Simulation summary

| Crystal | Space group | Case | observed | Theory | Result |
|---|---|---|---|---|---|
| CdZn3Se3Te | Cm | +3% uniaxial strain along [001] | - | r2SCAN+SOC | calculated smallest direct gap 0.614 eV |
| orthorhombic InTaO4 | Cmmm, no. 65 | - | InTaO4 (P2/c): volume = 11.98 Å³/atom (diffraction) | DFT (LDA) | volume 12.0 Å³ per atom |
| trigonal SrBaCu2As2 | P-3m1, no. 164 | - | - | DFT (PBEsol) | density of states within about 0.2 eV of the Fermi level 0.161 states/eV per atom; shear modulus (Hill average) 40.47 GPa; Young's modulus (Hill average) 99.81 GPa; elastic constant C11 134.1 GPa; elastic constant C12 34.16 GPa; elastic constant C13 37.39 GPa |
| cubic Mg2NiIr | Fm-3m, no. 225 | - | - | SCAN+rVV10 | density of states within about 0.2 eV of the Fermi level 0.375 states/eV per atom; mean Fermi velocity 7.084 10⁵ m/s |